Computed values

Ba2Mo3As3 in P-6m2 by DFT (PBEsol) -> average volume per atom 23.4 Å^3/atom
Li5PdSe in P4/mmm by r2SCAN meta-GGA -> average volume per atom 16.1 Å^3/atom
tetragonal WSi2 in I4/mmm by r2SCAN+rVV10 -> average volume per atom 13.3 Å^3/atom [lab value: volume 13.48 Å³/atom (diffraction)]
RbSnCl3 in Cmcm by r2SCAN+rVV10 -> average volume per atom 30.0 Å^3/atom
double perovskite Sr2GaTaO6 in Fm-3m by r2SCAN meta-GGA -> average volume per atom 12.3 Å^3/atom [lab value: Sr2GaTaO6 (I4/m): volume 12.27 Å³/atom (298 K, diffraction)]
SnSiO3 in R-3 by HSE06 hybrid DFT -> average volume per atom 14.9 Å^3/atom
SrGa7 in P4/mmm by r2SCAN meta-GGA -> average volume per atom 20.4 Å^3/atom
SrLuRuH5 in Imm2 by r2SCAN meta-GGA -> average volume per atom 11.7 Å^3/atom
ScReC2 in R-3m by r2SCAN meta-GGA -> average volume per atom 10.8 Å^3/atom
ThNb2Si2C in P4/mmm by DFT (PBE) -> average volume per atom 17.3 Å^3/atom
AcAl2Si2 in I4/mmm by DFT (PBEsol) -> average volume per atom 20.0 Å^3/atom
CeIr2Al in R-3m by r2SCAN meta-GGA -> average volume per atom 17.6 Å^3/atom
CaCuN in P42/mmc by r2SCAN meta-GGA -> average volume per atom 15.2 Å^3/atom
In2O2(CO3) in P1 by HSE06 hybrid DFT -> average volume per atom 12.7 Å^3/atom
Li3Ge2Cl7 in P-1 by r2SCAN+rVV10 -> average volume per atom 22.0 Å^3/atom
MoRe2Si in Fm-3m by r2SCAN meta-GGA -> average volume per atom 14.2 Å^3/atom
ordered VGa0.75Al2.25 in Pmm2 by r2SCAN meta-GGA -> average volume per atom 14.3 Å^3/atom
ordered Cs0.5Rb0.5F in Fm-3m by r2SCAN meta-GGA -> average volume per atom 21.7 Å^3/atom
ScAg4 in I4/m by r2SCAN meta-GGA -> average volume per atom 17.8 Å^3/atom [lab value: volume 17.58 Å³/atom (diffraction)]
TaH in Cccm by r2SCAN meta-GGA -> average volume per atom 10.2 Å^3/atom
ScSCl in Pmmn by r2SCAN+D4 -> average volume per atom 23.2 Å^3/atom
NaAs3F10 in P63 by r2SCAN meta-GGA -> average volume per atom 15.5 Å^3/atom
SrBr2 in Pnnm by r2SCAN+rVV10 -> average volume per atom 37.1 Å^3/atom [lab value: SrBr2 (P4/n): volume 32.08 Å³/atom (diffraction)]
ordered Ba0.5Ca0.5S in R-3m by r2SCAN meta-GGA -> average volume per atom 27.9 Å^3/atom
Li2HgBr4 in Pmn21 by r2SCAN+rVV10 -> average volume per atom 28.0 Å^3/atom
AgC4N3 in R-3c by r2SCAN meta-GGA -> average volume per atom 13.5 Å^3/atom
NaNH2 in C2/c by r2SCAN+D3 -> average volume per atom 9.7 Å^3/atom [lab value: NaNH2 (Fddd): volume 11.79 Å³/atom (diffraction)]
Rb2TiO3 in I4mm by r2SCAN meta-GGA -> average volume per atom 18.0 Å^3/atom
CuBeF4 in P21/c by r2SCAN+rVV10 -> average volume per atom 11.2 Å^3/atom
LiMgGa in Pnma by r2SCAN meta-GGA -> average volume per atom 17.5 Å^3/atom
Zr3Ru3Sb2As in P-62m by r2SCAN meta-GGA -> average volume per atom 18.1 Å^3/atom
Sm2MoSiO8 in P-1, NSP calculation by r2SCAN meta-GGA -> average volume per atom 12.3 Å^3/atom